{"formula": "NaMnSi2O6", "sg": "C2/c", "xc": "r2SCAN+U", "magnetization M [μ_B/atom]": 0.40}
{"formula": "B11 TiAg", "sg": "P4/nmm", "xc": "r2SCAN", "density ρ [g/cm^3]": 7.55, "cohesion energy [eV atom⁻¹]": 3.83, "electronic DOS g(E_F) [per eV per atom]": 0.33}
{"formula": "lithium borocarbide (LiBC)", "sg": "P6_3/mmc", "xc": "HSE06", "calculated electronic band gap [eV]": 1.61}
{"formula": "CoTe7Se8O32", "sg": "P1", "xc": "r2SCAN", "magnetization M [μ_B/atom]": 0.06}
{"formula": "bismuth copper oxyselenide (BiCuOSe)", "sg": "P4/nmm", "case": "(100)-oriented surface", "xc": "r2SCAN", "specific surface energy [J m-2]": 0.49}
{"formula": "NaCl-type scandium arsenide", "xc": "r2SCAN", "modulus of elasticity in shear [GPa]": 61, "Young's modulus of elasticity [GPa]": 150}
{"formula": "TlY3O6", "sg": "Ia-3", "xc": "HSE06", "magnetization M [μ_B/atom]": 0.00}
{"formula": "CuCd2GaS4", "sg": "I-42m", "xc": "r2SCAN", "cell volume per atom [Å³ per atom]": 21.8}
{"formula": "Ag2HgGeSe2S2", "sg": "C2", "xc": "HSE06", "magnetization M [μ_B/atom]": 0.00}
{"formula": "CaIr2P2", "sg": "P3221", "xc": "the study of doping limits (r2SCAN+rVV10, against HSE06's band edges)", "p-type pinning energy relative to the VBM [eV]": -1.15}
{"formula": "BeCdSn2As4", "sg": "I-42m", "xc": "r2SCAN+rVV10", "cell volume per atom [Å³ per atom]": 24.7}
{"formula": "Mn4Fe3Ga2", "sg": "P-1", "xc": "r2SCAN", "cell volume per atom [Å³ per atom]": 13.4}
{"formula": "LaPd2Sb2", "sg": "P4/nmm", "case": "(102)-oriented surface", "xc": "r2SCAN", "specific surface energy [J m-2]": 0.86}
{"formula": "vanadium digermanide (VGe2)", "sg": "P6_222", "case": "(11-21)-oriented surface", "xc": "r2SCAN", "specific surface energy [J m-2]": 1.22}
{"formula": "ordered CdSiAs1.5P0.5", "sg": "C2", "case": "cobalt in an interstitial position", "xc": "r2SCAN, against HSE06's band edges", "donor CTL below the CB minimum [eV]": 0.73, "acceptor ionization energy ΔE_A from the valence band edge [eV]": 1.40, "deepest defect level measured from the nearest band edge [eV]": 0.73}
{"formula": "Zn15NbO16", "sg": "Cm", "case": "(021) surface", "xc": "r2SCAN", "specific surface energy [J m-2]": 0.86}
{"formula": "wolframite-type manganese molybdate", "case": "u: Mn 0", "xc": "r2SCAN+U with 0 eV on Mn", "η_OER [V]": 0.52, "Gibbs free energy change for converting adsorbed OH to adsorbed O [eV]": 1.75, "ΔG_OH* [eV]": 0.83}
{"formula": "Ca2MgAl", "sg": "Fm-3m", "xc": "r2SCAN+rVV10", "formation energy per atom [eV atom⁻¹]": -0.17}
{"formula": "Ga5As3Te3", "sg": "Pmm2", "xc": "the study of doping limits (r2SCAN, against HSE06's band edges)", "n-type doping limit below the CBM [eV]": 0.06, "p-type pinning energy relative to the VBM [eV]": -0.75, "doping limit (lesser of n-type and p-type) [eV]": -0.75}
{"formula": "CuIn3As2Se2", "sg": "P-4m2", "xc": "r2SCAN+rVV10", "density ρ [g/cm^3]": 5.68, "energy relative to competing phases [meV per atom]": 8, "cohesion energy [eV atom⁻¹]": 3.39, "electronic DOS g(E_F) [per eV per atom]": 0.00}
{"formula": "PbGe2O6", "sg": "P4_2/mnm", "xc": "HSE06", "calculated minimum direct band gap [eV]": 1.86}
{"formula": "Hf2Te3", "sg": "R-3", "case": "(2-1-16)-oriented surface", "xc": "r2SCAN+rVV10", "workfunction [eV]": 3.94}
{"formula": "ordered ZnSe0.75S0.25", "sg": "R3m", "case": "hydrogen in an interstitial position", "xc": "r2SCAN, against HSE06's band edges", "donor CTL below the CB minimum [eV]": 0.93, "deepest defect level measured from the nearest band edge [eV]": 0.93, "acceptor ionization energy ΔE_A from the valence band edge [eV]": 1.54, "E_f(H_i⁺, E_F = E_VBM) [eV]": 0.78}
{"formula": "ilmenite-type ZnTiO3", "sg": "R-3", "observed": "band gap = 3.1 eV", "xc": "TASK", "calculated electronic band gap [eV]": 3.87}
{"formula": "Ag2AlBSe4", "sg": "I-4", "xc": "r2SCAN", "lowest formation energy of an A_B + B_A antisite defect pair [eV]": 0.30}
{"formula": "Ga3SiCN3", "sg": "P3m1", "xc": "HSE06", "calculated electronic band gap [eV]": 3.52}
{"formula": "BaHfN2", "sg": "P4/nmm", "xc": "the study of doping limits (r2SCAN, against HSE06's band edges)", "p-type pinning energy relative to the VBM [eV]": 0.33, "n-type doping limit below the CBM [eV]": -0.84}
{"formula": "Zn2O(SO4)", "sg": "C2/m", "case": "(201)-oriented surface", "xc": "r2SCAN+rVV10", "specific surface energy [J m-2]": 0.61}
{"formula": "Ho2MgO4", "sg": "Fd-3m", "xc": "HSE06", "density ρ [g/cm^3]": 7.04, "energy relative to competing phases [meV per atom]": 173}
{"formula": "RuGa3", "sg": "P4_2/mnm", "xc": "r2SCAN+rVV10", "modulus of elasticity in shear [GPa]": 72, "Young's modulus of elasticity [GPa]": 182}
{"formula": "BaZn(CN2)2", "sg": "Pbca", "observed": "volume = 15.29 Å³/atom (293 K, diffraction)", "xc": "r2SCAN", "cell volume per atom [Å³ per atom]": 15.3}
{"formula": "LiVP4O12·6H2O", "sg": "P-1", "xc": "r2SCAN+rVV10", "formation energy per atom [eV atom⁻¹]": -1.74}